{"formula": "Sr2InSn", "sg": "#11", "case": "(100) surface, d_slab = 12.5 Å", "xc": "r²SCAN+SOC", "electron work function [eV]": 3.05}
{"formula": "Nb3Ge2", "sg": "P4/mbm", "case": "(100) surface, 6.8 Å film", "xc": "PBEsol", "mean density of states in a window of roughly ±0.2 eV centred on EF [states/eV per atom]": 1.023}
{"formula": "LaAuZn2", "sg": "#63", "xc": "HSE06", "mean density of states in a window of roughly ±0.2 eV centred on EF [states/eV per atom]": 0.505}
{"formula": "BaRh2Cd", "sg": "#59", "xc": "HSE06", "mean density of states in a window of roughly ±0.4 eV centred on EF [states/eV per atom]": 0.540}
{"formula": "CuNi5Se8", "sg": "#216", "xc": "BEEF-vdW", "mean density of states in a window of roughly ±0.4 eV centred on EF [states/eV per atom]": 0.679}
{"formula": "Ti13Ni2", "sg": "P-1", "case": "(110) surface, 8.3 Å film", "xc": "PBEsol", "mean density of states in a window of roughly ±0.2 eV centred on EF [states/eV per atom]": 1.367}
{"formula": "YC3O6H3", "sg": "R3m", "case": "neutral C vacancy, 26-atom cell", "xc": "r²SCAN+D3(BJ)", "net magnetic moment of the simulation cell (spin only) [μ_B]": 2, "maximum atom-resolved spin moment [μ_B]": 1.275}
{"formula": "CoPt2Cu", "sg": "I4/mmm", "case": "(100) surface, 5.7 Å film", "xc": "v2-sregTM", "electron work function [eV]": 5.15}
{"formula": "MoGe2O6", "sg": "C2/c", "xc": "LDA", "remark": "doubtful: the run may have ended in a false, metastable or unconverged electronic or spin state", "magnetic moment per atom [μB per atom]": 0.00}
{"formula": "NbWMoCo5", "sg": "#38", "case": "neutral molybdenum monovacancy (V_Mo), 32-atom supercell", "xc": "HSE06", "mean density of states in a window of roughly ±0.4 eV centred on EF [states/eV per atom]": 0.501, "spin polarization ratio near the Fermi energy [%]": 5.39, "net magnetic moment of the simulation cell (spin only) [μ_B]": 29.69, "maximum atom-resolved spin moment [μ_B]": 1.818}
{"formula": "VIr6Rh", "sg": "#123", "case": "iridium-site manganese (Mn_Ir) (next to 8 Ir and 4 Rh), substitution level 1/24", "xc": "PBEsol", "mean density of states in a window of roughly ±0.4 eV centred on EF [states/eV per atom]": 0.916, "spin polarization ratio near the Fermi energy [%]": 0.89, "net magnetic moment of the simulation cell (spin only) [μ_B]": 2.586, "maximum atom-resolved spin moment [μ_B]": 2.736}
{"formula": "Hf2RuAl3", "sg": "P63/mmc", "case": "(10-10) surface, 9.0 Å film", "xc": "BEEF-vdW", "mean density of states in a window of roughly ±0.2 eV centred on EF [states/eV per atom]": 0.828}
{"formula": "Y3Ag2Al", "sg": "#164", "case": "(10-10) surface, d_slab = 13.1 Å", "xc": "r2SCAN", "calculated energy band gap [eV]": 0.00}
{"formula": "La2GaAl5", "sg": "Amm2", "case": "(010) surface, 16.5 Å film", "xc": "HSEsol+SOC", "calculated energy band gap [eV]": 0.00}
{"formula": "MgLaAu2Zn2", "sg": "#164", "case": "(11-20) surface, d_slab = 8.9 Å", "xc": "AM05", "electron work function [eV]": 3.39}
{"formula": "AuAg4", "sg": "#166", "case": "(10-11) surface, d_slab = 4.9 Å", "xc": "HSE12s", "remark": "doubtful: it includes the strain energy of another functional's geometry", "surface energy σ [J m⁻²]": 0.86}
{"formula": "Cs2MgBr4", "sg": "#139", "case": "(100) surface, d_slab = 5.4 Å", "xc": "SCAN+rVV10", "electron affinity χ [eV]": 1.45}
{"formula": "BaSi2", "sg": "P4332", "xc": "LDA", "remark": "doubtful: it includes the strain energy of another functional's geometry", "formation energy per atom [eV per atom]": -0.45, "observed": "BaSi2 (Pnma): formation enthalpy -140 kJ/mol (powder, Knudsen effusion vapour pressures)"}
{"formula": "TlTaF6", "sg": "#148", "case": "neutral hydrogen interstitial (H_i), 32-atom supercell", "xc": "r2SCAN", "calculated widest gap in the density of states around EF [eV]": 4.795, "calculated energy of the lowest unoccupied state relative to the highest occupied state [eV]": 0.000}
{"formula": "CaScSn6", "sg": "#123", "case": "scandium-site niobium (Nb_Sc), substitution level 1/4", "xc": "PET-OMAD-S (machine-learned potential)", "substitution energy E_sub [eV]": 2.25}
{"formula": "Ru2O5", "sg": "C2/m", "case": "(001) surface, 9.7 Å film", "xc": "r2SCAN", "surface energy σ [J m⁻²]": 0.76}
{"formula": "MgCd3Cu6Ga2", "sg": "#156", "xc": "r2SCAN", "mean density of states in a window of roughly ±0.4 eV centred on EF [states/eV per atom]": 0.195, "alloy formation enthalpy from the P63/mmc parent compounds Mg2Cu3Ga and Cd2Cu3Ga [meV per atom]": -6.867}
{"formula": "Hg2NiTeO6", "sg": "#148", "case": "mercury-site cadmium (Cd_Hg), substitution level 1/8", "xc": "PBEsol", "remark": "not the ground state", "mean density of states in a window of roughly ±0.4 eV centred on EF [states/eV per atom]": 0.273, "spin polarization ratio near the Fermi energy [%]": -58.26, "net magnetic moment of the simulation cell (spin only) [μ_B]": 8.031, "maximum atom-resolved spin moment [μ_B]": 1.552}
{"formula": "Fe4Ni5", "case": "(100)-oriented film, approx. thickness: 11 Å, orientation: {110} (parent cubic basis), substitution: Ru for outermost Fe", "xc": "r2SCAN", "magnetic moment per atom [μB per atom]": 1.63}